Simulation summary

InGaAl5As7 (space group Cm); PET-OMat-S (machine-learned potential) (remark: without LO-TO splitting); highest phonon wavenumber at q = 0 (without LO–TO splitting): 357 cm⁻¹
rock salt ZrN (space group Fm-3m); DFT (LDA); density of states within about 0.2 eV of the Fermi energy: 0.315 states/eV per atom; average band velocity magnitude at E_F: 10.61 10⁵ m/s
Cu2PbO2 (space group C2/c), -1.5% isotropic strain within the (010) plane; SevenNet-0 (machine-learned potential); ΔE vs. the undeformed cell: 1.798 meV/atom; half-trace of the in-plane stress tensor (compression negative): -1.253 GPa
L12 Pd3Fe (space group Pm-3m); DFT (PBE); density of states within about 0.2 eV of the Fermi energy: 0.872 states/eV per atom; average band velocity magnitude at E_F: 3.019 10⁵ m/s; degree of spin polarisation around E_F: -48.40 %; G_H: 67.23 GPa; Hill Young's modulus E_H: 178.1 GPa; second-order elastic constant C11: 225.2 GPa [expt.: C11 = 206 GPa (L12 ordered (Cu3Au type), 80 K)]
SrSnTi2Se6 (space group P4/mmm); revTPSS (remark: doubtful); density of states within about 0.2 eV of the Fermi energy: 0.338 states/eV per atom
Au2SbBi (space group P4/mmm); SevenNet-l3i5 (machine-learned potential); compression modulus: 74 GPa
HfPbSi2O8 (space group Imm2), at 5 GPa; PET-OMat-S (machine-learned potential); mean atomic volume: 10.5 Å^3/atom
TiPt3S6Se2 (space group P3m1); PBE+D3(BJ); mean atomic volume: 18.5 Å^3/atom
TiS (space group P-6m2), -2% uniaxial strain along [0001]; DFT (PBE); mean atomic volume: 14.8 Å^3/atom [expt.: unstrained TiS (R-3m): volume = 14.86 Å³/atom (diffraction)]
KAgO (space group F-43m); PW91; lowest ω_opt(Γ) (< 0 if imaginary): 66.33 cm⁻¹
Ta2N (space group P-3m1); DFT (PBEsol); cell parameter a: 3.079 Å; lattice parameter c: 4.819 Å; mass density: 15.77 g/cc; mean nearest-neighbour distance: 2.157 Å [expt.: a = 3.048, c = 4.918 Å (Mo2C type, pseudohexagonal); Ta2N (hexagonal): density = 15.8 g/cm³]
YSc2Al2N5 (space group R3m), +1.5% isotropic strain within the (10-10) plane; DFT (PBE); lattice parameter c: 38.96 Å; mass density: 4.504 g/cc; mean nearest-neighbour distance: 2.181 Å; shortest Sc nearest-neighbour distance: 2.233 Å; longest center-to-vertex distance in the Sc coordination polyhedron: 2.270 Å; strain perpendicular to the (10-10) plane: -0.902 %